First-principles data

| Compound | Space group | System | Theory | Remark | Result | lab value |
|---|---|---|---|---|---|---|
| monoclinic K2CdSnS4 | C2, monoclinic | - | r2SCAN0 | - | calculated widest gap near the Fermi level 3.978 eV; calculated gap between filled and empty levels 3.978 eV | K2CdSnS4 (monoclinic): band gap = 2.2 eV |
| cubic RbMnCl3 (rubidium manganese trichloride) | Pm-3m, cubic | neutral vacancy on the manganese sublattice (VMn), 40-atom cell | HSE06 hybrid DFT | - | calculated widest gap near the Fermi level 3.017 eV; net spin moment of the cell 3 μB; largest spin moment on one atom 4.488 μB | - |
| orthorhombic Cs2LiMnO4 | Cmc21, orthorhombic | iron-for-manganese substitution (FeMn), 1 in 4 | HSE06 hybrid DFT | - | calculated widest gap near the Fermi level 2.498 eV; calculated gap between filled and empty levels 2.498 eV; net spin moment of the cell 9 μB; largest spin moment on one atom 2.342 μB | - |
| orthorhombic GeSe2 (germanium diselenide) | Fdd2, orthorhombic | scandium-for-germanium substitution (ScGe) (site 1 of 2), 1 in 12 | HSE06 hybrid DFT | - | calculated widest gap near the Fermi level 1.083 eV; calculated gap between filled and empty levels 0.000 eV; largest spin moment on one atom 0.166 μB | undoped GeSe2 (amorphous): optical gap = 2.2 eV (optical absorption) |
| orthorhombic ordered WS1.5Se0.5 | Imm2, orthorhombic | neutral antisite selenium on the tungsten sublattice (SeW) (next to 4 S and 2 Se), 24-atom cell | DD-PBE0 | - | calculated widest gap near the Fermi level 0.410 eV; calculated gap between filled and empty levels 0.309 eV | - |
| orthorhombic ordered W0.25Mo0.75S1.5Se0.5 | Imm2, orthorhombic | neutral hydrogen interstitial defect (H_i), 24-atom cell | r2SCAN+rVV10 | doubtful | calculated widest gap near the Fermi level 0.702 eV | - |
| trigonal ordered Mg0.5Cd0.125Zn0.375O | P3m1, trigonal | neutral vacancy on the oxygen sublattice (VO) (site 2 of 8), 48-atom cell | HSE06 hybrid DFT | - | calculated widest gap near the Fermi level 2.395 eV; calculated gap between filled and empty levels 2.395 eV | - |
| Ca6Si2O | P21/c | Ti substituting for Ca (site 1 of 3), 1 in 24 | HSE06 hybrid DFT | - | calculated widest gap near the Fermi level 0.669 eV; calculated gap between filled and empty levels 0.669 eV; net spin moment of the cell 2 μB; largest spin moment on one atom 1.428 μB | - |
| cubic Rb2PbZnF6 | Fm-3m, cubic | bromine-for-fluorine substitution (BrF), 1 in 24 | DFT-LDA | - | calculated widest gap near the Fermi level 3.313 eV; calculated gap between filled and empty levels 3.313 eV | - |
| rhombohedral CrGaB2O6 | R-3, rhombohedral | - | GW (G0W0 from r2SCAN) | - | calculated widest gap near the Fermi level 5.338 eV; calculated gap between filled and empty levels 5.338 eV | - |
| monoclinic MgCd3Zn2O6 | Cm, monoclinic | neutral antisite cadmium on the zinc sublattice (CdZn) (site 1 of 2), 24-atom cell | HSE06 hybrid DFT | - | calculated widest gap near the Fermi level 1.748 eV; calculated gap between filled and empty levels 1.748 eV | - |
| rhombohedral Sr3V2O8 (strontium orthovanadate) | R-3m, rhombohedral | niobium-for-strontium substitution (Nb_Sr) (10-fold site), 1 in 6 | DD-r2SCANH | doubtful | calculated widest gap near the Fermi level 2.485 eV; calculated gap between filled and empty levels 2.485 eV | undoped Sr3V2O8 (R-3m): band gap = 3.45 eV (powder, 295 K, UV-visible diffuse reflectance) |